DFT results

[DFT-r2SCAN] Mg3Zn4O7 (R3m, No. 160): unit cell dimension a = 3.225 Å, cell parameter along the c axis = 55.09 Å, calculated density = 4.481 g/cc, average nearest-neighbor distance = 1.969 Å, shortest Mg–X distance (X in the first shell) = 1.962 Å, longest Mg–X distance (X = first-shell neighbor) = 1.978 Å
[DFT-r2SCAN] orthorhombic zinc silicon nitride: unit cell dimension a = 5.235 Å, unit-cell edge length b = 6.253 Å, cell parameter along the c axis = 5.022 Å, calculated density = 4.908 g/cc, average nearest-neighbor distance = 1.812 Å, shortest N–X distance (X in the first shell) = 1.735 Å; vs measured: a = 5.246, b = 6.28, c = 5.022 Å (powder XRD, on the paper's own axes)
[DFT-HSE06] CaZr2TeO8 (Cmmm, No. 65), under biaxial strain of +3% in the (001) plane: unit cell dimension a = 6.946 Å, unit-cell edge length b = 7.082 Å, cell parameter along the c axis = 6.472 Å, calculated density = 4.988 g/cc, average nearest-neighbor distance = 1.999 Å, shortest Te–X distance (X in the first shell) = 1.920 Å
[DFT-r2SCAN] Ni3Sn (I4/mmm, No. 139): unit cell dimension a = 3.765 Å, cell parameter along the c axis = 7.089 Å, calculated density = 9.742 g/cc, average nearest-neighbor distance = 2.586 Å, mean bond length at the Sn site for 12-fold coordination = 2.611 Å
[DFT-HSE06] HgZn2Te3 (P3m1): unit cell dimension a = 4.442 Å, cell parameter along the c axis = 10.91 Å, calculated density = 6.362 g/cc, average nearest-neighbor distance = 2.689 Å, shortest Te–X distance (X in the first shell) = 2.655 Å, longest Te–X distance (X = first-shell neighbor) = 2.811 Å
[DFT-HSE06] Pb3ZnSTe2Se (Pm, No. 6): unit cell dimension a = 7.573 Å, unit-cell edge length b = 4.376 Å, cell parameter along the c axis = 7.747 Å, calculated density = 6.955 g/cc, average nearest-neighbor distance = 2.706 Å, β (conventional cell) = 101.6 °
[r2SCAN+D3(BJ)] Zr2SSe2Te (Cm): unit cell dimension a = 14.37 Å, unit-cell edge length b = 3.801 Å, cell parameter along the c axis = 6.583 Å, calculated density = 5.189 g/cc, average nearest-neighbor distance = 2.658 Å, β (conventional cell) = 117.2 °
[r2SCAN+rVV10] WTiMo2Te8 (Pmm2, No. 25), at a pressure of 1 GPa: unit cell dimension a = 3.561 Å, unit-cell edge length b = 13.75 Å, cell parameter along the c axis = 6.200 Å, calculated density = 7.899 g/cc, average nearest-neighbor distance = 2.722 Å, shortest W–X distance (X in the first shell) = 2.722 Å
[DFT-r2SCAN] BeCdSe2 (P-4m2, No. 115), under biaxial strain of +1% in the (001) plane: unit cell dimension a = 3.955 Å, cell parameter along the c axis = 5.815 Å, calculated density = 5.101 g/cc, average nearest-neighbor distance = 2.382 Å, shortest Cd–X distance (X in the first shell) = 2.629 Å, longest Cd–X distance (X = first-shell neighbor) = 2.629 Å
[DFT-HSE06] Al4SiC4 (P6_3mc, No. 186), under biaxial strain of -1.5% in the (0001) plane: unit cell dimension a = 3.221 Å, cell parameter along the c axis = 21.76 Å, calculated density = 3.126 g/cc, average nearest-neighbor distance = 1.925 Å, shortest C–X distance (X in the first shell) = 1.860 Å, longest C–X distance (X = first-shell neighbor) = 2.120 Å; vs measured: unstrained Al4SiC4 (hexagonal, P63mc): density 3.03 g/cm³; unstrained Al4SiC4 (hexagonal, P63mc): a = 3.281, c = 21.67 Å (XRD)
[DFT-r2SCAN] hcp ruthenium metal (P6_3/mmc, No. 194), uniaxially strained by +2% along [1-100]: unit cell dimension a = 2.739 Å, cell parameter along the c axis = 4.249 Å, calculated density = 12.31 g/cc, average nearest-neighbor distance = 2.639 Å, shortest Ru–X distance (X in the first shell) = 2.639 Å, longest Ru–X distance (X = first-shell neighbor) = 2.739 Å; vs measured: unstrained Ru (hcp, P63/mmc): a = 2.699, c = 4.273 Å; unstrained Ru (hexagonal close packed, P63/mmc): density 12.2 g/cm³
[DFT-r2SCAN] Ti3V3C5N (P4/mmm, No. 123): unit cell dimension a = 2.990 Å, cell parameter along the c axis = 12.64 Å, calculated density = 5.444 g/cc, average nearest-neighbor distance = 2.100 Å
[DFT-r2SCAN] CsCu3SSe (P3m1, No. 156): unit cell dimension a = 5.314 Å, cell parameter along the c axis = 6.986 Å, calculated density = 4.225 g/cc, average nearest-neighbor distance = 2.415 Å
[DFT-HSE06] Ca3SiO (Imma, No. 74), under biaxial strain of -2% in the (001) plane: unit cell dimension a = 6.512 Å, unit-cell edge length b = 9.212 Å, cell parameter along the c axis = 6.735 Å, calculated density = 2.701 g/cc, average nearest-neighbor distance = 2.482 Å, shortest Ca–X distance (X in the first shell) = 2.319 Å; vs measured: Ca3SiO (Imma): a = 6.67, b = 9.43, c = 6.67 Å (powder X-ray diffraction, on the paper's own axes)
[DFT-r2SCAN] Si2N2O (Cmc21), -1.5% biaxial strain in the (010) plane: unit cell dimension a = 8.752 Å, unit-cell edge length b = 5.537 Å, cell parameter along the c axis = 4.783 Å, calculated density = 2.871 g/cc, average nearest-neighbor distance = 1.655 Å, shortest Si–X distance (X in the first shell) = 1.618 Å; vs measured: Si2N2O (Cmc21): a = 8.872, b = 5.492, c = 4.849 Å (diffraction, on the paper's own axes); unstrained Si2N2O (orthorhombic, Cmc21): density 2.81 g/cm³ (theoretical (full) density)
[DFT-PBEsol] soda niter (NaNO3): unit cell dimension a = 5.117 Å, cell parameter along the c axis = 16.55 Å, calculated density = 2.257 g/cc, average nearest-neighbor distance = 1.487 Å; vs measured: a = 5.08, c = 16.84 Å (soda-niter), density 2.25 g/cm³ (soda-niter)
[r2SCAN+D3(BJ)] PtSeTe (P-3m1, No. 164): unit cell dimension a = 3.903 Å, cell parameter along the c axis = 10.22 Å, calculated density = 9.889 g/cc, average nearest-neighbor distance = 2.613 Å, shortest Te–X distance (X in the first shell) = 2.666 Å, longest Te–X distance (X = first-shell neighbor) = 2.666 Å
[DFT-r2SCAN] TaNi5 (Cmmm): unit cell dimension a = 3.596 Å, unit-cell edge length b = 10.60 Å, cell parameter along the c axis = 3.615 Å, calculated density = 11.43 g/cc, average nearest-neighbor distance = 2.492 Å
[DFT-HSE06] MgCd2Zn4O7 (Cm, No. 8): unit cell dimension a = 10.33 Å, unit-cell edge length b = 3.087 Å, cell parameter along the c axis = 9.427 Å, calculated density = 6.916 g/cc, average nearest-neighbor distance = 2.121 Å, β (conventional cell) = 96.01 °
[DFT-r2SCAN] Hf2CrMn3 (R-3m, No. 166), uniaxially strained by +0.75% along [1-100] (remark: doubtful): unit cell dimension a = 5.217 Å, cell parameter along the c axis = 11.97 Å, calculated density = 10.17 g/cc, average nearest-neighbor distance = 2.636 Å, shortest Hf–X distance (X in the first shell) = 2.913 Å, longest Hf–X distance (X = first-shell neighbor) = 3.180 Å
[DFT-r2SCAN] NiCu2Sn4 (C2/m): unit cell dimension a = 12.38 Å, unit-cell edge length b = 4.142 Å, cell parameter along the c axis = 5.364 Å, calculated density = 8.275 g/cc, average nearest-neighbor distance = 2.587 Å, β (conventional cell) = 105.4 °
[DFT-r2SCAN] L12 TaIr3, at a pressure of 2 GPa: unit cell dimension a = 3.891 Å, calculated density = 21.36 g/cc, average nearest-neighbor distance = 2.751 Å; vs measured: TaIr3 (Pm-3m) at ambient pressure: a = 3.886 Å (diffraction), density 20.6 g/cm³ (approximate)
[DFT-r2SCAN] KCaBiI6 (P312, No. 149): unit cell dimension a = 7.982 Å, cell parameter along the c axis = 7.646 Å, calculated density = 4.132 g/cc, average nearest-neighbor distance = 3.153 Å
[DFT-r2SCAN] SrH2PbO2BrCl (Cm), +3% uniaxial strain along [100]: unit cell dimension a = 11.79 Å, unit-cell edge length b = 4.002 Å, cell parameter along the c axis = 7.275 Å, calculated density = 4.840 g/cc, average nearest-neighbor distance = 1.782 Å, shortest Sr–X distance (X in the first shell) = 2.486 Å
[DFT-r2SCAN] CsF2 (I4/mmm, No. 139): unit cell dimension a = 4.176 Å, cell parameter along the c axis = 7.300 Å, calculated density = 4.458 g/cc, average nearest-neighbor distance = 2.234 Å
[DFT-HSE06] ordered Mg0.5Hg0.5S (R-3m, No. 166), at a pressure of 4 GPa: unit cell dimension a = 3.815 Å, cell parameter along the c axis = 21.34 Å, calculated density = 5.353 g/cc, average nearest-neighbor distance = 2.356 Å, shortest S–X distance (X in the first shell) = 2.295 Å, longest S–X distance (X = first-shell neighbor) = 2.539 Å
[rev-vdW-DF2] Mg2Al2Se3Te2 (P-3m1): unit cell dimension a = 4.056 Å, cell parameter along the c axis = 16.55 Å, calculated density = 4.187 g/cc, average nearest-neighbor distance = 2.537 Å
[r2SCAN+D3(BJ)] ordered Hf0.5Zr0.5S2 (P-3m1, No. 164): unit cell dimension a = 3.645 Å, cell parameter along the c axis = 11.70 Å, calculated density = 4.908 g/cc, average nearest-neighbor distance = 2.548 Å
[DFT-r2SCAN] LaYPtPd (Amm2, No. 38): unit cell dimension a = 4.568 Å, unit-cell edge length b = 3.843 Å, cell parameter along the c axis = 10.83 Å, calculated density = 9.248 g/cc, average nearest-neighbor distance = 2.973 Å
[DFT-HSE06] SrGaAlS4 (P4/nbm): unit cell dimension a = 7.491 Å, cell parameter along the c axis = 5.957 Å, calculated density = 3.105 g/cc, average nearest-neighbor distance = 2.388 Å
[r2SCAN+D3(BJ)] Bi4Se2S (R-3m, No. 166): unit cell dimension a = 4.226 Å, cell parameter along the c axis = 40.65 Å, calculated density = 8.130 g/cc, average nearest-neighbor distance = 2.927 Å, shortest Bi–X distance (X in the first shell) = 2.876 Å, longest Bi–X distance (X = first-shell neighbor) = 2.997 Å; vs measured: a = 4.225, c = 39.93 Å (laitakarite), density 7.93 g/cm³ (laitakarite)
[r2SCAN+rVV10] orthorhombic copper metagermanate (Pmma, No. 51) (remark: not the ground state; doubtful: two programs disagree under rVV10): unit cell dimension a = 8.185 Å, unit-cell edge length b = 2.939 Å, cell parameter along the c axis = 4.843 Å; vs measured: a = 8.5, b = 2.93, c = 4.8 Å (diffraction, on the paper's own axes)